Simulation summary

Task: estimate the PBE+U result for Pb4MnAs3O13 [R3m].
Answer: volume 12.9 Å³/atom

Q: What does r2SCAN+rVV10 give for CdGePb2O4 [I4mm]?
A: The hole mass (harmonic mean over directions) is 2.293 m_e.

Task: estimate the r2SCAN+D3(BJ) result for HfZr2S3Se3 [P3m1].
Answer: formation energy -1.72 eV/atom

Experiment gives ScAlO3 (Pnma) a volume of 9.30 Å³/atom (diffraction).
Task: estimate the rigid-ion Morse (force field) result for ScAlO3 perovskite.
Answer: volume 9.5 Å³/atom